First-principles data

rev-vdW-DF2 predicts that Y2AuAlTe5 in P3m1, no. 156 (biaxial ε_∥ = +0.8%, (10-10) plane) has a lattice constant c of 17.23 Å, a density of 6.398 g/cm³, a mean distance to the nearest neighbour of 2.895 Å, a shortest distance from Y to its first shell of neighbours of 2.948 Å, a longest distance from Y to its first shell of neighbours of 3.234 Å and a strain normal to the (10-10) plane of -0.592 %.
PBEsol gives ReMoO6 in P6/mmm, no. 191 (biaxial ε_∥ = +1%, (10-10) plane) a lattice constant c of 7.641 Å, a density of 5.224 g/cm³, a mean distance to the nearest neighbour of 1.890 Å, a shortest distance from Re to its first shell of neighbours of 1.882 Å, a longest distance from Re to its first shell of neighbours of 1.908 Å and a strain normal to the (10-10) plane of -0.330 %.
r2SCAN gives high quartz (silica) (+1% strain applied along the [11-20] axis) a lattice constant c of 5.515 Å, a density of 2.425 g/cm³, a mean distance to the nearest neighbour of 1.610 Å, a shortest distance from Si to its first shell of neighbours of 1.609 Å, a longest distance from Si to its first shell of neighbours of 1.611 Å and a mean transverse strain of -0.326 %. As measured, unstrained SiO2 (β-quartz, P6222) has a density of 2.53 g/cm³. As measured, unstrained SiO2 (β-quartz, P6422) has a = 4.99, c = 5.45 Å (high-temperature form).
PBE predicts that CdZn5S5Se in P3m1, no. 156 (biaxial ε_∥ = -0.8%, (10-10) plane) has a lattice constant c of 19.26 Å, a density of 4.372 g/cm³, a mean distance to the nearest neighbour of 2.372 Å, a shortest distance from Se to its first shell of neighbours of 2.437 Å, a longest distance from Se to its first shell of neighbours of 2.466 Å and a strain normal to the (10-10) plane of 0.673 %.
PBEsol gives α-boron in R-3m, no. 166 (biaxial ε_∥ = -0.8%, (10-10) plane) a lattice constant c of 12.40 Å, a density of 2.541 g/cm³, a mean distance to the nearest neighbour of 1.713 Å, a shortest distance from B to its first shell of neighbours of 1.655 Å, a longest distance from B to its first shell of neighbours of 1.992 Å and a strain normal to the (10-10) plane of 0.271 %. Experimentally, unstrained B (α-rhombohedral, R-3m) has a = 4.908, c = 12.567 Å. Experimentally, unstrained B (β, R-3m) has a density of 2.3 g/cm³.
PBE gives HfZrO4 (HZO) in P-4m2, no. 115 (-2% strain applied along the [100] axis) a lattice constant c of 5.258 Å, a density of 8.156 g/cm³, a mean distance to the nearest neighbour of 2.068 Å, a shortest distance from Zr to its first shell of neighbours of 2.056 Å, a longest distance from Zr to its first shell of neighbours of 2.091 Å and a mean transverse strain of 0.739 %.
PBE gives LaLuO2S in P3m1, no. 156 (biaxial ε_∥ = -1.5%, (0001) plane) (remark: doubtful) a lattice constant c of 8.219 Å and a shortest distance from O to its first shell of neighbours of 1.975 Å.
PBEsol gives wurtzite beryllium oxide in P63mc, no. 186 (biaxial ε_∥ = +1.6%, (10-10) plane) a lattice constant c of 4.448 Å, a density of 2.943 g/cm³, a mean distance to the nearest neighbour of 1.648 Å, a shortest distance from Be to its first shell of neighbours of 1.648 Å, a longest distance from Be to its first shell of neighbours of 1.676 Å and a strain normal to the (10-10) plane of -0.762 %. In the lab, unstrained BeO (alpha, hexagonal, P63mc) shows a density of 3 g/cm³. In the lab, unstrained BeO (hexagonal, P63mc) shows a = 2.7, c = 4.384 Å.
PBE+D3(BJ) gives MoPtS4 in P-6m2, no. 187 (-0.8% strain applied along the [11-20] axis) a lattice constant c of 11.77 Å, a density of 6.510 g/cm³, a mean distance to the nearest neighbour of 2.414 Å, a shortest distance from S to its first shell of neighbours of 2.409 Å, a longest distance from S to its first shell of neighbours of 2.427 Å and a mean transverse strain of 0.257 %.
PBE gives Hf5Al2C3 in R-3m, no. 166 (-2.4% strain applied along the [11-20] axis) a lattice constant c of 51.36 Å, a density of 10.41 g/cm³, a mean distance to the nearest neighbour of 2.395 Å, a shortest distance from Hf to its first shell of neighbours of 2.213 Å, a longest distance from Hf to its first shell of neighbours of 2.357 Å and a mean transverse strain of 0.466 %.
PBE predicts that SrAuBi in P63/mmc, no. 194 (biaxial ε_∥ = -0.5%, (10-10) plane) has a lattice constant c of 8.854 Å, a density of 8.926 g/cm³, a mean distance to the nearest neighbour of 3.076 Å, a shortest distance from Bi to its first shell of neighbours of 2.824 Å, a longest distance from Bi to its first shell of neighbours of 2.828 Å and a strain normal to the (10-10) plane of 0.345 %. Experiment gives unstrained SrAuBi (P63/mmc) a = 4.795, c = 8.677 Å (diffraction).
PBEsol gives Pb2HfRuO6 in I4/m (+2.4% biaxial strain in the (110) plane) a lattice constant c of 8.266 Å, a density of 9.873 g/cm³, a mean distance to the nearest neighbour of 2.123 Å, a shortest distance from Hf to its first shell of neighbours of 2.031 Å, a longest distance from Hf to its first shell of neighbours of 2.108 Å and a strain normal to the (110) plane of -1.436 %.